crystal	symmetry	theory	remark	energy of formation [eV/atom]	experiment
calcium hafnium ruthenium oxide (Ca4Hf3RuO12)	P4/mmm	r²SCAN	-	-3.17	-
Ni-Cu-In compound Ni2CuIn4	R-3m	HSE06	-	-0.08	-
titanium(III) nitride (TiN)	P-6m2	LDA	doubtful: it includes the strain energy of another functional's geometry	-1.76	TiN (Fm-3m): formation enthalpy = -338.1 kJ/mol, or -1.752 eV/atom (298 K)
V-Mo compound VMo8	I4/mmm	HSE06	-	-0.06	-
Sb1 Te1	Fm-3m	SCAN	-	0.00	-
Pt2Cu4Al	R3m	HSE06	doubtful: it includes the strain energy of another functional's geometry	-0.19	-
tungsten platinum cobalt silicide (W2PtCo2Si4)	P3m1	SCAN	doubtful: it includes the strain energy of another functional's geometry	-0.15	-
CaPdAgPb2	I-4m2	HSE06	doubtful: it includes the strain energy of another functional's geometry	-0.30	-